| compound | space group | case | functional | remark | result | experiment |
|---|---|---|---|---|---|---|
| CdHgTe₃Zn | P3m1, No. 156 | -3.6% biaxial strain in the (0001) plane | DFT-PBE | without LO-TO splitting | highest zone-center phonon 169 cm⁻¹ | - |
| N₄Ti₂VZr | P2/m, No. 10 | - | PET-OMat-S (machine-learned potential) | without LO-TO splitting | highest zone-center phonon 617 cm⁻¹ | - |
| Ge₆Si₅Sn | C2, No. 5 | - | DFT-PBEsol | - | calculated band gap 0.40 eV | - |
| Ga₅In₂P₇ | R3m, No. 160 | -1.5% biaxial strain in the (0001) plane | DFT-PBE | - | hole mass (harmonic mean over directions) 0.241 m_e; energy relative to the unstrained cell 5.288 meV/atom; mean in-plane stress, positive in tension -2.495 GPa | - |
| Ga3Al2Sb5 | I-4m2 | - | DFT-PBE | doubtful: the gap is so narrow that the bands may be inverted | hole mass (harmonic mean over directions) 0.053 m_e | - |
| C₂N₂NbW₃ | Pmm2, No. 25 | - | DFT-PBEsol | - | formation energy -0.53 eV per atom | - |
| Pd2Ni2GeSi3 | Pm | +3% biaxial strain in the (001) plane, other dimensions held | DFT-PBEsol | - | density of states within about 0.2 eV of the Fermi level 0.300 states/eV per atom; energy relative to the unstrained cell 25.97 meV/atom; mean in-plane stress, positive in tension 9.586 GPa | - |
| CuAu-ordered GaP₀.₅As₀.₅ | - | - | GFN1-xTB (tight binding) | without LO-TO splitting | highest zone-center phonon 296 cm⁻¹ | - |
| Ca4GeN4 | P21/c | -3% biaxial strain in the (010) plane | DFT-HSE06 | - | calculated smallest direct gap 2.527 eV | - |
| InS (indium(II) sulfide) | - | 2D sheet, +1.5% uniaxial strain in its plane, at right angles to a shortest lattice vector, other dimensions held | HSE06@PBE | - | electron affinity 4.54 eV | - |
| chalcopyrite magnesium silicon nitride | - | -2.25% uniaxial strain along [110] | PET-MAD-S 1.6 (machine-learned potential) | - | energy relative to the unstrained cell 3.432 meV/atom; uniaxial stress, positive in tension -4.716 GPa | - |
| alpha-tungsten diphosphide | - | +2% uniaxial strain along [001] | PET-OMAD-S (machine-learned potential) | - | volume 14.6 Å³ per atom | unstrained WP2 (C2/m): volume = 14.60 Å³/atom (diffraction) |
| GeHf₅N₈ | I4̄, No. 82 | -2.25% biaxial strain in the (001) plane | DFT-PBE | - | energy relative to the unstrained cell 5.161 meV/atom; mean in-plane stress, positive in tension -1.985 GPa | - |
| perovskite magnesium metagermanate | - | +0.5% biaxial strain in the (001) plane | LAK | - | electron effective mass 0.40 electron masses | - |
| CaHfO₆PbSn | F4̄3m, No. 216 | - | DFT-PBE | doubtful: it includes the strain energy of another functional's geometry | formation energy -2.29 eV per atom | - |
| CoO₄Pb₂Zn | P4/mmm, No. 123 | - | DFT (LDA) | - | density of states within about 0.2 eV of the Fermi level 0.517 states/eV per atom; spin polarisation near the Fermi level -69.80 %; largest spin moment on one atom 1.802 μB | - |
| Cd2Bi | P63/mmc | at 6 GPa | DFT-r2SCAN | - | volume 23.9 Å³ per atom | - |
| MgCdZn2O4 | R3m | +1.5% biaxial strain in the (0001) plane | PBE+D3 | - | hole mass (harmonic mean over directions) 0.646 m_e | - |
| MnCo | Pm-3m | - | WC | - | calculated band gap 0.00 eV | - |
| spinel AgIn₅S₈ | - | - | SevenNet-0 (machine-learned potential) | - | volume 23.7 Å³ per atom | - |
| HfTiTa2Si8 | Pm | - | DFT-PBE | - | volume 15.2 Å³ per atom | - |
| Ge₄Pd₃Pt | Pm, No. 6 | -1% biaxial strain in the (001) plane | MACE-MPA-0 (machine-learned potential) | - | energy relative to the unstrained cell 1.633 meV/atom; mean in-plane stress, positive in tension -1.604 GPa | - |
| Mo₃Te₈Zr | Pm, No. 6 | +2.4% uniaxial strain along [001], other dimensions held | rVV10 | - | density of states within about 0.4 eV of the Fermi level 0.551 states/eV per atom; energy relative to the unstrained cell 2.209 meV/atom; uniaxial stress, positive in tension 0.967 GPa | - |
| tetragonal BaTiO3 | P4mm | +2% biaxial strain in the (001) plane, other dimensions held | DFT-PBE | doubtful | energy relative to the unstrained cell 11.10 meV/atom | - |
| Co₂NiSi₆ | I4/mmm, No. 139 | -2.4% biaxial strain in the (001) plane | DFT-r2SCAN | - | volume 12.4 Å³ per atom | - |
| A-type scandium sesquioxide | - | +3.6% uniaxial strain along [11-20] | BLYP | - | calculated smallest direct gap 3.768 eV | unstrained Sc2O3 (Ia-3): band gap = 6.0 eV (approximate) |
| La₂O₅Re | I4/m, No. 87 | -1.5% uniaxial strain along [110], other dimensions held | vdW-DF-cx | - | calculated band gap 0.98 eV | - |
| Bi₂GeTe₄ | - | 2D sheet, +1% biaxial strain in its plane | r2SCAN+SOC | doubtful | work function 5.28 eV | - |
| InGaPSb | P3m1 | -1.2% biaxial strain in the (0001) plane | DFT-PBEsol | - | lowest optical phonon at the zone centre (negative if imaginary) 40.58 cm⁻¹ | - |
| Cd₇S₃Se₂Te₂ | Imm2, No. 44 | -1% biaxial strain in the (010) plane | SevenNet-l3i5 (machine-learned potential) | - | volume 29.5 Å³ per atom | - |
| RbNbO3 | Pm-3m | - | MACE-MPA-0 (machine-learned potential) | - | longitudinal speed of sound in a polycrystal 7.461 km/s; transverse speed of sound in a polycrystal 4.418 km/s; elastic Debye temperature 607.4 K | - |
| Sb₂Se₂Te | - | 2D sheet, +1.5% biaxial strain in its plane | DFT-PBE | without LO-TO splitting | highest zone-center phonon 182 cm⁻¹ | - |